First-principles data

crystal  symmetry  system  method  remark  result  experimental value
scheelite-type PbMoO4  -  temperature: 300  DFT (r2SCAN)  -  lattice thermal conductivity along the most conductive direction at room temperature (BTE, r2SCAN) 1.39 W/m·K; direction-averaged phonon thermal conductivity of the isotopically pure crystal at room temperature from the Boltzmann transport equation with r2SCAN 1.33 W/m·K; Γ_4ph/Γ_total of heat-carrying phonons at room temperature (r2SCAN, BTE) 17.5 %; phonon mean-free-path at a normalised accumulated thermal conductivity of 0.5 at room temperature (Peierls–Boltzmann equation, r²SCAN) 3.9 nm; κ_L along a at room temperature (BTE, r2SCAN) 1.39 W/m·K; r2SCAN lattice thermal conductivity κ_L in the b direction at room temperature from the phonon Boltzmann equation 1.39 W/m·K  thermal conductivity 1.5 W/(m K) (295 K, quoted from Pinnow et al.)
LiRh3Ge6  P-3m1  -  r2SCAN, from the optical spectrum  -  ħω_p (Drude) 5.56 eV  -
Ca3Sb2  P213  -  r2SCAN+rVV10  -  E_form -1.1 eV/atom  Ca3Sb2 (La2O3 type (D5_2), P-3m1): formation enthalpy -728 kJ/mol (298 K)
GaPO4  I-4  temperature: 300  r2SCAN+rVV10  -  κ_L,c(300 K) from DFT (r2SCAN) + phonon BTE 5.24 W/m·K  -
KAuAl2Te4  I41/acd  temperature: 300  Boltzmann equation in PET-MAD, on a structure that the potential relaxed and DFT didn't  -  off-diagonal share of the lattice thermal conductivity at room temperature in an MLIP-based BTE calculation 49.56 %; 4-phonon scattering normalised by total scattering for heat-transporting modes at room temperature (phonon Boltzmann equation, MLFF) 11.4 %; thermal-conductivity-weighted median phonon mean free path at room temperature from the BTE with a machine-learning interatomic potential 22.5 nm; lattice thermal conductivity along the a axis at room temperature from the Boltzmann transport equation with a machine learning interatomic potential 0.31 W/m·K; phononic thermal conductivity κ_ph parallel to the crystallographic b axis at room temperature from the BTE with a machine learning potential (MLP) 0.31 W/m·K; κ_L,c(300 K) from MLIP + phonon BTE 0.42 W/m·K  -
Ta2NbRe2  I4/mmm  -  DFT (r2SCAN)  -  calculated E_g 0.0 eV  -
SbTe  P-3m1  -  rev-vdW-DF2  -  magnetic moment 0.0 μB per atom  -
LaSbSiO6  P-31c  -  DFT (r2SCAN)  -  B_0 165 GPa  -
Cs3MnO3  P-1  -  r2SCAN+U  -  volume per atom 24 Å^3/atom  -
M-type YTaO4  -  -  DFT (r2SCAN)  -  ion-clamped dielectric constant (r²SCAN) 4.29  -
AlSi8As  R3m  -  r2SCAN+rVV10  -  magnetic moment 0.0 μB per atom  -
Ba3Nb5O14N  Pc  -  r2SCANh  without LO-TO splitting  maximum zone-center phonon frequency (no LO-TO splitting) 896 cm-1  -